Simulation summary

Task: estimate the DFT (LDA) result for TlUF6 (space group R-3).
Answer: total magnetic moment per atom 0.1 μ_B/atom

Q: What does SOGGA give for LaZnGe2 (space group P21/m)?
A: The electronic density of states near the Fermi level (within about 0.2 eV) is 0.351 states/eV per atom.

Q: What does r²SCAN+D3(BJ) give for C12H14N4O6Hg (space group P-1) (remark: doubtful)?
A: The hole conductivity effective mass (directional harmonic mean) is 3.340 m_e.

Task: estimate the SevenNet-0 (machine-learned potential) result for LaPtPb2 (space group P4/nmm) (remark: doubtful: it relaxed to a cell whose proportions differ from the given one's by over 8%).
Answer: mean atomic volume 27 Å³ per atom

Q: What does SCAN give for BaGa2B2S7 (space group R32) (remark: doubtful: it includes the strain energy of another functional's geometry)?
A: The E_form is -0.9 eV atom⁻¹.

Q: What does CHGNet 0.3.0 (machine-learned potential) give for Ag5Pd3Al (space group Imm2) (+2.4% biaxial strain in the (010) plane, other dimensions held)?
A: The elastic strain energy is 13.11 meV atom⁻¹ and the ⟨σ∥⟩ (tension positive) is 4.874 GPa.

Q: What does optPBE-vdW give for HfTiPt9In (space group I4/mmm)?
A: The electronic density of states near the Fermi level (within about 0.4 eV) is 0.447 states/eV per atom.

Task: estimate the DFT (LDA) result for FeSi2C6P6 (space group P-31m).
Answer: mean atomic volume 17 Å³ per atom

Q: What does DSH give for C22H12N2O2S (space group P-1) (at 2 GPa)?
A: The calculated band gap is 2.1 eV.

Task: estimate the DFT (PBEsol) result for Cs3Rb3Bi2 (space group P3m1).
Answer: electronic density of states near the Fermi level (within about 0.2 eV) 0.551 states/eV per atom

Task: estimate the DFT (PBEsol) result for Hg2Sn2AsSb3 (space group Cm).
Answer: electronic density of states near the Fermi level (within about 0.4 eV) 0.177 states/eV per atom and relative energy vs. C2 ordering 23.24 meV atom⁻¹

Q: What does hybrid DFT (HSE06) give for AgInTe2 (space group I-42d) (+1% biaxial strain in the (100) plane)?
A: The mean atomic volume is 34 Å³ per atom.
When unstrained AgInTe2 (I-42d) is measured, the volume is 33.02 Å³/atom (diffraction).